{"formula": "PbRbIO6", "sg": "P312, trigonal", "xc": "DFT-HSE06", "calculated band gap E_g [eV]": 3.19}
{"formula": "ZrHfO4", "sg": "P2_1/c, monoclinic", "xc": "DFT-HSE06", "calculated band gap E_g [eV]": 5.37}
{"formula": "Ga2AlN3", "sg": "Cmc21", "lab value": "Ga2AlN3 (alloy, P63mc): band gap 4.09 eV (film, photoluminescence peak)", "xc": "an optimally tuned hybrid with spin-orbit coupling", "calculated band gap E_g [eV]": 4.65}
{"formula": "monoclinic Mo2HfO8", "sg": "C2/c, monoclinic", "xc": "DD-RSH-CAM with spin-orbit coupling", "calculated band gap E_g [eV]": 5.55}
{"formula": "CuLaTe2", "sg": "P2_1/c, monoclinic", "xc": "TASK", "calculated band gap E_g [eV]": 1.34}
{"formula": "Ta6RhAu", "sg": "Pm-3", "xc": "DFT-r2SCAN", "calculated band gap E_g [eV]": 0.00}
{"formula": "ZrMg2O4", "sg": "P4_122, tetragonal", "xc": "r²SCANh", "calculated band gap E_g [eV]": 6.13}
{"formula": "AuSb3", "sg": "R-3m, rhombohedral", "xc": "r²SCAN+rVV10", "calculated band gap E_g [eV]": 0.00}